First-principles data

F2Hg (space group I-42d) | r²SCAN | energy of formation: -1.37 eV per atom [experimental value: F2Hg (Fm-3m): formation enthalpy = -422.58 kJ/mol (298 K)]
Mn2WBr7 (space group C2/m) | r2SCAN+U+rVV10 | net moment: 1.30 μB per atom
CsAgCl3 (space group I4/mmm) | r2SCANh | volume: 28.6 Å³ per atom [experimental value: volume = 28.23 Å³/atom (diffraction)]
Bi2O7Si2 (space group P-1) | PBE | energy of formation: -2.07 eV per atom
CoCrO5P (space group P4122) | r2SCAN+U | net moment: 0.00 μB per atom
Pt3Ti2 (space group I41/a) | PBE | net moment: 0.00 μB per atom
Ge2Hg2Sr (space group I4/mmm) | r²SCAN | energy of formation: -0.28 eV per atom
Ni5PtTi2 (space group I4/mmm) | PBE | net moment: 0.00 μB per atom
Na3O4Ta (space group P2/c) | r²SCAN | volume: 12.0 Å³ per atom
AuInY2 (space group Fm-3m) | PBE | net moment: 0.00 μB per atom
CsNaZrF6 (space group F-43m) | r²SCAN | volume: 18.8 Å³ per atom
CrV2O3 (space group P4/mmm) | PBE | net moment: 0.00 μB per atom